First-principles data

1. tetragonal Sr2HfSnO6(100) surface (space group I4/m), 8.7 Å thick film: PBE electron affinity χ 3.48 eV
2. orthorhombic Rb2SnO2(100) surface (space group P2_12_12_1), 11.8 Å thick film: r2SCAN+D3(BJ) electron affinity χ 0.76 eV
3. tetragonal AlTaO4(110) surface (space group I4_1md), 4.6 Å thick film: vdW-DF-C09 electron affinity χ 4.09 eV
4. 2H-WS2 (space group P63/mmc), sheet, 4 layers: r2SCAN+rVV10 electron affinity χ 4.10 eV [lab value: WS2 (R3m): electron affinity = 3.62 eV (film, 1 layer, inverse photoemission with UPS)]
5. BN, sheet: SCAN electron affinity χ 0.84 eV
6. tetragonal YSc2In2N5(110) surface (space group I4mm), 7.0 Å thick film: PBE electron affinity χ 3.46 eV
7. baddeleyite-type NbNO(001) surface, 10.3 Å thick film: LDA electron affinity χ 5.43 eV
8. orthorhombic SnSiO4(010) surface (space group Cmmm), 9.7 Å thick film: PBE+D3(BJ) electron affinity χ 5.57 eV
9. 3R-MoS2 (space group R3m), sheet, 3 layers: rVV10 (remark: doubtful) electron affinity χ 4.52 eV [lab value: MoS2 (P63/mmc): electron affinity = 4 eV]
10. monoclinic Be2CdZnTe3Se(010) surface (space group Cm), 6.2 Å thick film: LDA electron affinity χ 3.87 eV
11. monoclinic Al2In2BP5(010) surface (space group Cm), 7.7 Å thick film: r2SCAN electron affinity χ 4.14 eV
12. orthorhombic Hg2SiO4 (space group Fddd), 2D slab, 2L: HSE06 electron affinity χ 3.60 eV
13. trigonal In2SeS (space group P3m1), 2D slab, 1 ML: revPBE+D3(BJ) (remark: doubtful) electron affinity χ 4.29 eV
14. Sn3TeSe5, 2D slab: HSE06@PBE (remark: doubtful) electron affinity χ 4.98 eV
15. orthorhombic Ta2O5(010) surface (space group Cmmm), 6.5 Å thick film: PBEsol electron affinity χ 3.73 eV [lab value: Ta2O5 (phase not stated): electron affinity = 3.3 eV]
16. monoclinic NaOH(010) surface, 15.2 Å thick film: HSE06@PBE electron affinity χ 1.29 eV